DFT results

revPBE gives GaV4S8 (space group F-43m, no. 216) a magnetic moment of 0.38 μB per atom. In experiments on it, the saturation moment per atom is 0.062 μB.
revPBE+D3 predicts that TiFe (space group Pm-3m) has an isotropic modulus of rigidity of 114 GPa, an orientation-averaged Young's modulus of 291 GPa, an isotropic transverse contraction ratio of 0.273, an elastic modulus C11 of 427 GPa, an elastic modulus C12 of 106 GPa and an elastic modulus C13 of 106 GPa. In experiments on it, the C11 is 310 GPa (B2 (CsCl type), ultrasonic resonance and velocity) and the C12 is 86 GPa (B2 (CsCl type), ultrasonic resonance and velocity).
BLYP predicts that NH4Cl (space group P-43m, no. 215) has an E_f of -0.50 eV/atom. When NH4Cl (solid, Pm-3m) is measured, the formation enthalpy is -314.4 kJ/mol (298 K).
GGA-PBE gives neighborite (NaMgF3) a cell volume per atom of 11.8 A^3/atom. Measurements on it find a volume of 11.16 Å³/atom (75 K, diffraction).